compound; symmetry; case; expt.; method; remark; result
NbNi4; I4/m, no. 87; -; -; DFT-PBE; -; "smallest principal plasma frequency 2.77 eV; intraband plasma frequency maximised over crystal directions 2.84 eV; √⟨v_F²⟩ 1.72 10⁵ m/s; resistivity–mean free path product 12.2 10⁻¹⁶ Ω m²; (ρλ)_min (best transport axis) 11.4 10⁻¹⁶ Ω m²; ρλ figure of merit along the least favorable axis 12.7 10⁻¹⁶ Ω m²"
thallium cadmium chloride; Pnma, no. 62; -; -; r2SCAN+rVV10; without LO-TO splitting; ω_max(Γ) 245 1/cm
ScTiAl2; I4/mmm; -; -; DFT-r2SCAN; -; "maximum local moment m_max 1.14 μ_B; magnetic polarization J 0.28 T; absolute spin polarisation at the Fermi level 33 %; energy change from FM to the most stable non-FM ordering 24.5 meV per magnetic atom"
KCu2S2; Imm2, no. 44; -; -; DFT-r2SCAN; -; theoretical VBM–CBM gap 0.0 eV
cinnabar-type mercury selenide; -; -; HgSe (F-43m): density = 8.25 g/cm³ (300 K); r2SCAN+D4; -; "volumetric mass density 8.68 g/cm3; E_hull (compound itself excluded from the hull) -157 meV/atom"
K3RhGe; P2_1/m, no. 11; -; -; DFT-r2SCAN; -; average volume per atom 46 Å^3/atom
Pd6Pt9P2; R-3; -; -; DFT-r2SCAN; -; average volume per atom 15 Å^3/atom
LaPd2Ge; R-3m, no. 166; -; -; DFT-r2SCAN; -; average volume per atom 21 Å^3/atom
RuPtSb4; Pc, no. 7; treated as non-magnetic; -; DFT-r2SCAN; -; "volumetric mass density 9.57 g/cm3; cohesion energy 4.08 eV per atom"
TlSbS2; P21/m; -; -; a calculation of effective masses (r2SCAN on HSE06's structure, without spin-orbit coupling); -; "direction-averaged hole mass 0.678 m0; electron effective mass for density of states calculations 0.444 m0; effective electron mass mn* in the direction of lowest mass 0.169 m0; heaviest principal electron mass 0.86 m0; energy separation to the next conduction band at the CBM 0.53 eV; hole density-of-states effective mass 1.041 m0"
Rh2Pd2Be3Al; P4/mmm, no. 123; -; -; DFT-r2SCAN; -; "phonon-limited resistivity at 300 K along the most conductive direction (r2SCAN) 4.39 μΩ-cm; ρ_max/ρ_min over crystal directions in r2SCAN 1.2; electrical resistivity due to phonon scattering at 77 K, calculated with Ziman's formula and the r2SCAN functional 0.46 μΩ-cm; temperature coefficient of the phonon-limited resistivity at 300 K 0.42 % per K; Drude relaxation time at 300 K (r2SCAN) 32.5 fs; unscreened plasma frequency ωp from the r²SCAN functional 5.69 eV"
HfWB2; Amm2, no. 38; wavelength: 633, thickness: 10; -; PBEsol, for the best-conducting or the mean polarisation; above a zero of ε1 at 0.38 eV that is too damped to count; first plasmon energy Ep (best-conducting or mean polarisation) 22.55 eV
BaMgIn3; I-4m2, no. 119; -; -; r2SCAN+rVV10; -; "volumetric mass density 5.80 g/cm3; E_hull (compound itself excluded from the hull) -14 meV/atom; cohesion energy 2.90 eV per atom; electronic DOS g(EF) 0.31 per eV per atom"
Ti2Fe3Sn; P-3m1; -; -; DFT-r2SCAN; -; "maximum local moment m_max 2.55 μ_B; magnetic polarization J 0.60 T; absolute spin polarisation at the Fermi level 29 %; energy change from FM to the most stable non-FM ordering 42 meV per magnetic atom"
silver tetraiodomercurate; I-42m, no. 121; -; Ag2HgI4 (I-4): volume = 36.01 Å³/atom (diffraction); r2SCAN+rVV10; -; average volume per atom 36 Å^3/atom
D023-ZrGa3; I4/mmm, no. 139; -; -; DFT-r2SCAN; -; ρ(300 K) 13 μΩ-cm